Calculated properties

We ran GGA-PBE on ordered PtNiGe₀.₇₅Si₁.₂₅ [Pm] and found that its N(E) within ~0.4 eV of EF is 0.287 states/eV per atom.

When Ba₂SrTi₃O₉ [Cmmm] (-3.6% uniaxial strain along [010]) is calculated with GGA-PBE, the cell volume per atom is 12.5 A^3/atom.

When high quartz (SiO₂) (+1.6% biaxial strain in the (0001) plane) is calculated with GGA-PBEsol, the calculated bandgap energy is 5.47 eV. As measured, unstrained SiO2 (phase not stated) has a band gap of 9.0 eV (indirect).

We ran LDA on Bi2FeAlO6 [R3] (+1.5% biaxial strain in the (0001) plane, other dimensions held) and found that its largest atomic spin magnetic moment is 4.083 μB.

When PtPd₂NiSi₄ [Pm] (-1.5% biaxial strain in the (001) plane) is calculated with SevenNet-l3i5 (machine-learned potential), the E_strain is 3.197 meV per atom and the average in-plane stress (σxx + σyy)/2 (tensile > 0) is -2.359 GPa.

We ran r2SCAN+rVV10 on CdI2-type SnSe₂ (remark: without LO-TO splitting) and found that its highest-frequency Γ mode without LO–TO splitting is 254 cm^-1.

We ran GGA-PBEsol on BaSnO₃ [Imma] and found that its distance from Sn to its farthest first-shell neighbor is 2.066 Å.

We ran GFN1-xTB (tight binding) on rock-salt PbTe (+0.75% uniaxial strain along [111]) and found that its E_strain is 0.236 meV per atom and its uniaxial stress (+ tensile, − compressive) is 0.311 GPa.

We ran SCAN on Nb₃WO₈ [Immm] (-1.5% uniaxial strain along [010]) and found that its N(E) within ~0.4 eV of EF is 0.412 states/eV per atom, its E_strain is 4.989 meV per atom and its uniaxial stress (+ tensile, − compressive) is -8.337 GPa.

We ran PET-OMat-S (machine-learned potential) on ordered YSc₀.₇₅Al₀.₂₅N₂ [P2/m] and found that its ΔHf is -1.67 eV per atom.

We ran PBE0 on Hf₃SSe₅ [P3m1] (at 2 GPa) and found that its calculated smallest direct gap is 2.557 eV.

We ran r²SCAN on WO₃ [Pm3̄m] and found that its calculated smallest direct gap is 1.595 eV. Measurements on WO3 (P21/c) find a smallest direct gap of 3.5 eV (direct optical gap, photoelectrochemical).

We ran GGA-PBE on BaCd₂P₂ [P3̄m1] and found that its mass per unit volume is 5.370 g/cm³, its average distance from each atom to its closest neighbor is 2.807 Å, its lattice parameter a is 4.457 Å, its unit cell dimension c is 7.622 Å and its avg. NN distance at the P site (4 neighbors) is 2.712 Å. As measured, BaCd2P2 (P-3m1) has a = 4.402 Å (powder, Guinier X-ray diffraction).

When Al3PAs2 [I-4m2] is calculated with r²SCAN (remark: without LO-TO splitting), the highest-frequency Γ mode without LO–TO splitting is 434 cm^-1.

We ran GGA-PBEsol on orthorhombic Mo₂C and found that its ΔHf is -0.21 eV per atom. As measured, it has a formation enthalpy of -52.3 kJ/mol, or -0.181 eV/atom (orthorhombic, 298 K).

When ordered Sn₀.₁₂₅Ge₀.₁₂₅Si₀.₇₅ [P4̄2m] (+1.5% uniaxial strain along [110]) is calculated with PET-OMat-S (machine-learned potential), the softest optical mode frequency at q = 0 (negative if unstable) is 82.45 cm^-1.

We ran GW (G₀W₀@PBE) on ScInAlN3 [P3m1] (-0.5% biaxial strain in the (0001) plane) and found that its calculated smallest direct gap is 3.434 eV.

We ran GGA-PBE on ordered SnS₀.₅Se₀.₅Te [P3m1] and found that its N(E) within ~0.4 eV of EF is 0.404 states/eV per atom.

When Cd5SeTe4 [I4/mmm] (at 2 GPa) is calculated with r²SCAN, the volume change is -3.334 %.

We ran GGA-PBEsol on Cu₄Ag₂GaSn [Amm2] (+2% biaxial strain in the (010) plane, other dimensions held) and found that its N(E) within ~0.2 eV of EF is 0.273 states/eV per atom, its E_strain is 9.039 meV per atom and its average in-plane stress (σxx + σyy)/2 (tensile > 0) is 4.756 GPa.

We ran r²SCAN on VPt₂Si₃ [Pmc2₁] (+3% biaxial strain in the (001) plane) and found that its lattice parameter a is 3.579 Å, its length of lattice vector b is 9.369 Å, its unit cell dimension c is 5.331 Å, its mass per unit volume is 9.761 g/cm³, its average distance from each atom to its closest neighbor is 2.451 Å and its shortest center-to-vertex distance in the Si coordination polyhedron is 2.390 Å.

When Zr2S3Se [P3m1] is calculated with r2SCAN+rVV10, the effective mass of electrons is 0.65 m₀.

We ran PET-OMAD-S (machine-learned potential) on ordered GaP₀.₄As₀.₄Sb₀.₂ [R3m] (remark: without LO-TO splitting) and found that its highest-frequency Γ mode without LO–TO splitting is 355 cm^-1.

When GeSi₅ [P3m1] is calculated with PET-OMAD-S (machine-learned potential), the cell volume per atom is 20.4 A^3/atom.